Simulation summary

Q: What does r²SCAN give for AgMn2GaTe4 in I-42m (on the lattice of AgMn2InTe4) (remark: without LO-TO splitting)?
A: The highest Γ-point phonon frequency is 186 1/cm.

Task: estimate the PBEsol result for Cd5S3Se2 in I-4m2 (+2% uniaxial strain along [001], other dimensions held).
Answer: softest optical mode frequency at q = 0 (negative if unstable) 36.81 1/cm

Task: estimate the r²SCAN result for SnHfSi<sub>2</sub>O<sub>7</sub> in C2.
Answer: volume 12.7 Å³/atom

Task: estimate the r²SCAN result for InPd<sub>5</sub>As in P4/mmm.
Answer: mass density 10.60 g cm⁻³, ⟨d<sub>NN</sub>⟩ 2.595 angstrom, lattice parameter along the a axis 4.013 angstrom, cell parameter along the c axis 7.024 angstrom and ⟨d<sub>NN</sub>⟩ (In site, 12-fold coordination) 2.845 angstrom
As measured, it has a = 3.966, c = 6.931 Å (tetragonal).

Q: What does MACE-MPA-0 (machine-learned potential) give for B<sub>3</sub>AlP<sub>3</sub>As in Amm2 (at 1.5 GPa)?
A: The volume is 13.9 Å³/atom.

Q: What does SCAN give for ordered TaAs<sub>1.25</sub>P<sub>0.75</sub> in P1 (remark: doubtful: it includes the strain energy of another functional's geometry)?
A: The E<sub>form</sub> is -0.56 eV atom⁻¹.

Q: What does HSE06 give for Ta<sub>2</sub>Co in I4/mcm?
A: The E<sub>form</sub> is -0.05 eV atom⁻¹.

Q: What does HSE06 give for molybdenum in Im-3m (biaxial ε<sub>∥</sub> = +1.6%, (110) plane)?
A: The calculated bandgap energy is 0.00 eV.
Measurements on unstrained Mo (Im-3m) find a band gap of 0 eV (a metal, no gap).

Q: What does PET-MAD-S 1.6 (machine-learned potential) give for RuGe2 in C2/m (+1% uniaxial strain along [100], other dimensions held)?
A: The strain energy is 1.384 meV/atom and the uniaxial stress (tension positive) is 2.833 GPa.

Q: What does PET-OMat-S (machine-learned potential) give for NbB<sub>4</sub> in Immm (cell parameters taken from CrB<sub>4</sub>)?
A: The softest optical mode frequency at q = 0 (negative if unstable) is 433.7 1/cm.

Q: What does PBEsol give for ZrWCoSi<sub>2</sub> in I-4m2 ((110) in-plane biaxial strain of +3%, no out-of-plane cell relaxation) (remark: without LO-TO splitting)?
A: The highest Γ-point phonon frequency is 447 1/cm.

Task: estimate the r²SCAN result for Ca<sub>5</sub>Ga in P4/mmm.
Answer: intrinsic resistivity at 300 K 19.3 μΩ·cm

Q: What does PET-OMAD-S (machine-learned potential) give for Ag2AlGaS4 in I-4 (remark: without LO-TO splitting)?
A: The highest Γ-point phonon frequency is 421 1/cm.

Task: estimate the r²SCAN result for Zn6Ag2B in Fm-3m.
Answer: mass density 7.853 g cm⁻³, ⟨d<sub>NN</sub>⟩ 2.289 angstrom, lattice parameter along the a axis 8.059 angstrom and avg. 1NN shell distance (Zn site) 2.128 angstrom

Q: What does PET-OMAD-S (machine-learned potential) give for Ta3AlC2 in P63/mmc (+1.5% uniaxial strain along [1-100])?
A: The softest optical mode frequency at q = 0 (negative if unstable) is 48.13 1/cm.

Task: estimate the vdW-DF3-opt1 result for MgVGe in P4/nmm (at 4 GPa).
Answer: DOS within ~0.2 eV of E<sub>F</sub> 0.506 states/eV per atom